- Rb2PtC4 in P-3m1, No. 164: r²SCAN+rVV10 volume per atom 26.8 Å³/atom
- Cr2Te3 in P-31c: PBE volume per atom 25.3 Å³/atom [expt.: volume 24.27 Å³/atom (diffraction)]
- Cs4MnS4 in Immm, No. 71: r²SCAN+rVV10 volume per atom 36.6 Å³/atom
- SrVN2 in P4/nmm, No. 129: r²SCAN volume per atom 13.9 Å³/atom